Simulation summary

crystal  space group  system  functional  result  experiment
gamma-CMo  -  -1% [1-100] uniaxial strain  BEEF-vdW  atomic volume 10.4 Å³ per atom  -
Gd3InO  Pm-3m  -  BEEF-vdW  atomic volume 23.4 Å³ per atom  -
Ba2CoKN  P4/mmm  -  r²SCAN+rVV10  atomic volume 26.0 Å³ per atom  -
ilmenite-type O3SnZn  -  -  r2SCAN meta-GGA  lattice parameter a 5.310 Å; c-axis length 14.07 Å; D_calc 6.727 g/cm^3; average distance from each atom to its closest neighbor 2.035 Å; shortest bond length from Zn to its first coordination sphere 2.032 Å; longest Zn–X distance (X = first-shell neighbor) 2.294 Å  a = 5.284, c = 14.091 Å (powder, X-ray diffraction)